DFT results

formula	symmetry	case	experiment	functional	remark	result
ordered NaTa0.5Nb2.5O8	No. 1	-	-	SevenNet-0 (machine-learned potential)	-	compression modulus 88 GPa
B2 NiMn	No. 221	under uniaxial strain of -1.6% in the [110] direction	-	r2SCAN-L	-	DOS near EF (about ±0.2 eV) 0.572 states/eV per atom; Fermi velocity averaged over the Fermi surface 3.825 10⁵ m/s; spin polarization around the Fermi energy -49.20 %; maximum local spin moment 3.697 Bohr magnetons; elastic strain energy -2.260 meV per atom; applied uniaxial stress (σ > 0 for tension) 0.640 GPa
Ag2CdSiTe4	I-42m	-	-	DFT-HSE06	-	mean atomic volume 31.7 Å3/atom
PtB	P4/nmm	-	-	DFT-r2SCAN	-	theoretical bandgap energy 0.00 eV
MgAu5 intermetallic	No. 189	-	-	DFT-PBEsol	-	formation energy -0.26 eV per atom
ordered Ba0.25Sr0.5Ca0.25Se	No. 10	under uniaxial strain of -3% in the [100] direction	-	DFT-PBEsol	-	mean atomic volume 29.7 Å3/atom
LuZr3	P4/mmm	-	-	DFT-HSE06	-	minimum optical phonon frequency ω_min at the Γ point (imaginary modes negative) 56.92 cm-1
ordered In0.25Al0.75Sb0.5P0.5	No. 156	under uniaxial strain of +1.5% in the [1-100] direction	-	DD-RSH-CAM	-	theoretical bandgap energy 0.68 eV
ordered BiSeI0.75Br0.25	No. 8	-	-	rVV10	-	effective mass of electrons 0.21 m_0
potassium sodium gold phosphide KNa2Au3P2	No. 166	applied [1-100]–[0001] shear of +1.5%	-	r2SCAN+SOC	-	elastic strain energy 0.291 meV per atom; shearing stress (τ) 0.271 GPa
Rb6Cl2IBr3	No. 5	-	-	rev-vdW-DF2	doubtful	hole effective mass mh* harmonically averaged over directions 2.011 m_0
Fe3Pt2Ni intermetallic	No. 123	-	-	EAM (force field)	-	mean atomic volume 12.2 Å3/atom
strontium lanthanum silver antimonide SrLaAg2Sb2	No. 164	-	-	DFT-r2SCAN	without LO-TO splitting	highest-frequency Γ mode without LO–TO splitting 165 cm-1
TiP4	C2/m	-	-	rSCAN	doubtful: it includes the strain energy of another functional's geometry	formation energy -0.46 eV per atom
CaGe2AsP	No. 10	-	-	rVV10	-	mean atomic volume 22.9 Å3/atom
Al7N2P4As	No. 160	-	-	DFT-r2SCAN	-	minimum optical phonon frequency ω_min at the Γ point (imaginary modes negative) 53.70 cm-1
cesium potassium selenide CsKSe	No. 216	-	-	PBEsol+D3	-	hole effective mass mh* harmonically averaged over directions 2.156 m_0
strontium lead sulfide Sr3PbS4	No. 123	-	-	SevenNet-0 (machine-learned potential)	-	compression modulus 49 GPa
alpha-vanadia	No. 59	-	volume 12.80 Å³/atom (292 K, diffraction)	DFT-PBEsol	-	mean atomic volume 12.7 Å3/atom
Ba3SiO	No. 74	-	Ba3SiO (orthorhombic inverse perovskite, Pnma): band gap 0.62 eV (ceramic, 300 K, diffuse reflectance)	DFT-HSE06	-	theoretical bandgap energy 0.38 eV
Ga4BAs5	No. 119	under uniaxial strain of +2% in the [100] direction, other dimensions fixed	-	DFT-PBEsol	-	theoretical bandgap energy 0.28 eV
Al2B3N5	R3m	-	-	DFT-HSE06	-	theoretical smallest valence-to-conduction band gap at the same k-point 5.190 eV
ordered Zr0.5Ti0.5S3	No. 6	-	-	rVV10	-	minimum optical phonon frequency ω_min at the Γ point (imaginary modes negative) 41.67 cm-1
NbCoPd intermetallic	No. 44	-	-	DFT-r2SCAN	without LO-TO splitting	highest-frequency Γ mode without LO–TO splitting 237 cm-1
SrZnSi2N4	No. 82	-	-	DFT-PBEsol	-	compression modulus 149 GPa
yttrium nickel silicide YNiSi	No. 187	-	-	DFT-r2SCAN	doubtful: it relaxed to a cell whose proportions differ from the given one's by over 8%	Debye temperature (elastic) 368.4 K
ScTiCu4ZnAl	P4/mmm	-	-	DFT-PBEsol	-	c33 162.4 GPa; c44 90.13 GPa; ν_VRH 0.312; polycrystalline longitudinal sound velocity 5.538 km s⁻¹; transverse wave speed cT in a polycrystalline solid 2.897 km s⁻¹; Debye temperature (elastic) 403.9 K
MgYNS	No. 123	-	-	PET-OMat-S+D3(BJ) (machine-learned potential)	-	minimum optical phonon frequency ω_min at the Γ point (imaginary modes negative) -241.4 cm-1
NbWSiC3	No. 156	-	-	PET-MAD-S 1.6 (machine-learned potential)	-	mean atomic volume 12.4 Å3/atom
beta-molybdenum monoboride	No. 63	+1.6% biaxial (001) strain at constant perpendicular cell length	-	revTPSS	-	DOS near EF (about ±0.2 eV) 0.487 states/eV per atom; Fermi velocity averaged over the Fermi surface 5.563 10⁵ m/s
ordered W0.5Mo0.5Al5	No. 149	-	-	DFT-r2SCAN	-	resistivity ρ at 300 K 11.6 μΩ·cm
ordered AlAs0.5Sb0.5	No. 156	at 1.5 gigapascals	-	SCAN	-	mean atomic volume 25.4 Å3/atom